Computed values

| Compound | Space group | System | Functional | Remark | Atomic volume [Å³/atom] | experiment |
|---|---|---|---|---|---|---|
| SnGeBi2Te5 | Cm | +1.2% uniaxial strain along [100] | PET-MAD-S 1.6 (machine-learned potential) | - | 34 | - |
| cubic mercuric fluoride | - | 10 GPa | DFT-LDA | - | 13 | HgF2 (Fm-3m) at ambient pressure: volume 14.17 Å³/atom (diffraction) |
| B2 AuCd | Pm-3m, No. 221 | - | rVV10 | - | 20 | volume 18.30 Å³/atom (diffraction) |
| Rb2CaHfSe4 | C2/m | +2.4% uniaxial strain along [100] | DFT (PBE) | - | 30 | - |
| As3In5P2 | Imm2, No. 44 | - | DFT (PBEsol) | - | 27 | - |
| NiPtSi2Sm | I4mm, No. 107 | - | DFT (PBEsol) | - | 16 | - |
| Mo4SSe7 | Cm, No. 8 | +0.8% biaxial strain parallel to (100) | GFN1-xTB (tight binding) | doubtful: it relaxed to a cell whose proportions differ from the given one's by over 8% | 20 | - |
| As4HfZr | Pmn21, No. 31 | -1.5% biaxial strain parallel to (100) | MACE-MPA-0 (machine-learned potential) | - | 19 | - |
| Ge4Sn | C2/m | - | DFT (PBEsol) | - | 25 | - |
| GaAlO3 | P21 | -0.75% uniaxial strain along [100] | DFT (PBEsol) | - | 14 | - |
| gallium nitride | R-3m, No. 166 | - | PET-OMat-S (machine-learned potential) | - | 12 | GaN (P63mc): volume 11.52 Å³/atom (diffraction) |
| selenium | P3121, No. 152 | -0.8% biaxial strain parallel to (0001) | PBE+D3(BJ) | - | 24 | unstrained Se (P3221): volume 27.10 Å³/atom (diffraction) |
| H2SiSnV2 | Pmm2, No. 25 | - | PET-OMat-S (machine-learned potential) | - | 11 | - |
| LaYGa2O6 | R32 | - | MACE-MPA-0 (machine-learned potential) | - | 12 | - |
| AlB5N3P3 | Amm2, No. 38 | - | r²SCAN+D3(BJ) | - | 15 | - |
| Li8GeO6 | P63cm | +1% uniaxial strain along [1-100] | PET-OMat-S (machine-learned potential) | - | 10 | unstrained Li8GeO6 (P63cm): volume 9.37 Å³/atom (diffraction) |
| B8CrMo | C2/m, No. 12 | uniaxially strained by +0.8% along [010] | DFT (PBEsol) | - | 8 | - |
| C2MoTa | P-6m2, No. 187 | - | DFT (PBE) | - | 13 | - |
| CNa6Se | R-3m, No. 166 | - | PET-OMat-S (machine-learned potential) | - | 28 | - |
| face-centered cubic platinum | - | - | r2SCAN meta-GGA | - | 15 | volume 15.08 Å³/atom (diffraction) |
| AgCsO | I4/mmm, No. 139 | initially I4/mmm | DFT (PBE) | - | 29 | volume 26.96 Å³/atom (diffraction) |
| Li4AsH | I41/a | -2.25% uniaxial strain along [001] | PET-MAD-S 1.6+D3(BJ) (machine-learned potential) | - | 15 | - |
| Ag2MnSn | Fm-3m, No. 225 | - | DFT (PBEsol) | - | 18 | - |
| fluorite-type magnesium fluoride | - | - | PBE+D3 | - | 10 | MgF2 (P42/mnm): volume 10.88 Å³/atom (diffraction) |